Computed values

In experiments on Fe2P (P-62m), the formation enthalpy is -39 kcal/mol (298 K). rev-vdW-DF2 predicts that hexagonal diiron phosphide has a ΔEf of -0.5 eV per atom. r2SCAN+D3 gives BaZnP2O7 (barium zinc pyrophosphate) (space group #2) an optical dielectric constant of 2.87. Experiment gives CuAlSe2 (I-42d) a band gap of 2.6 eV. hybrid DFT (HSE06) predicts that chalcopyrite CuAlSe2 (space group I-42d) (on the r2SCAN structure) has a calculated bandgap of 2.2 eV. r2SCAN+rVV10 predicts that C15 ScNi2 has a cohesive energy per atom of 5.16 eV per atom. r2SCAN+rVV10 predicts that KNb3O8 (potassium triniobate) (space group #63) has a cohesive energy per atom of 6.55 eV per atom. revTPSS gives As1 K3 Nb2 Se11 (space group #9) an a of 14.995 Å, a unit-cell parameter b of 13.202 Å, a lattice parameter c of 9.961 Å and an angle β between lattice vectors a and c of 99.15 deg. Measurements on ZrO2 (P42/nmc) find a band gap of 5.8 eV (tetragonal). B3LYP predicts that ZrO2 (space group P42/nmc) has a calculated bandgap of 6.0 eV. rev-vdW-DF2 predicts that anglesite (lead(II) sulfate) has a calculated bandgap of 4.1 eV. In the lab, AlSb (F-43m) shows a = 6.1 Å (298 K). revPBE+D3 predicts that AlSb (space group F-43m) has an a of 6.118 Å. Measurements on ZrGeO4 (I41/a) find a = 4.87, c = 10.57 Å (scheelite type). DFT (PBEsol) gives ZrGeO4 (zirconium germanate) (space group #88) an a of 4.867 Å and a lattice parameter c of 10.537 Å. As measured, Cu2GeS3 (Cc) has a band gap of 1.59 eV (exciton photoluminescence). HSE06 with spin-orbit coupling gives monoclinic copper germanium sulfide (single point on the r2SCAN geometry) a calculated bandgap of 1.2 eV. In experiments on Cs1 Hg1 Se3 Y1 (Cmcm), the volume is 30.65 Å³/atom (153 K, diffraction). hybrid DFT (HSE06) predicts that Cs1 Hg1 Se3 Y1 (space group #63) has a mean atomic volume of 32 Å³/atom. hybrid DFT (HSE06) predicts that In1 K1 O6 Te2 (space group #62) (single point on the r2SCAN geometry) has a calculated smallest valence-to-conduction band separation at the same k-point of 4.11 eV. r2SCANh gives Nb3Br8 (triniobium octabromide) (space group #166) a ΔEf of -1.2 eV per atom. r2SCAN+D3 predicts that ammonium chloride phase III has a mean atomic volume of 9 Å³/atom. HSE06+D3 predicts that corundum-type chromium(III) oxide (remark: the highest polar mode's) has a frequency of the q = 0 transverse optical mode of 636 cm⁻¹. HSEsol predicts that VOCl (vanadium(III) oxychloride) (space group #59) (remark: in its own antiferromagnetic order) has a net magnetic moment μ of 0.0 μB per atom. Measurements on Eu1 Ge3 Ir1 (I4mm) find a saturation moment per atom of 1.4 μB (single crystal, in a saturating field, high-field magnetization). BEEF-vdW predicts that Eu1 Ge3 Ir1 (space group #107) (remark: in its own antiferromagnetic order) has a net magnetic moment μ of 0.0 μB per atom. vdW-DF2 predicts that orthorhombic bismuth tantalate has a ΔEf of -2.5 eV per atom. Experimentally, MnAs (P63/mmc) has a formation enthalpy of -13.7 kcal/mol (298 K). B3LYP gives alpha-manganese arsenide a ΔEf of -0.4 eV per atom. When CaMgSi2O6 (C2/c) is measured, the formation enthalpy is -3202 kJ/mol, or -3.319 eV/atom (powder, 298.15 K, mean of solution-calorimetry and phase-equilibrium determinations). MS2 gives diopside (calcium magnesium metasilicate) (space group #15) a ΔEf of -3.0 eV per atom. Experimentally, SrSeO4 (P21/c) has a formation enthalpy of -1142.6 kJ/mol (298 K). BLYP gives SrSeO4 (space group P21/c) a ΔEf of -1.7 eV per atom. B3LYP gives γ-titanium aluminide a mean atomic volume of 17 Å³/atom. When CaS (Fm-3m) is measured, the zone-centre TO phonon is 229 cm⁻¹. r2SCAN+rVV10 predicts that oldhamite (calcium sulfide) has a frequency of the q = 0 transverse optical mode of 235 cm⁻¹.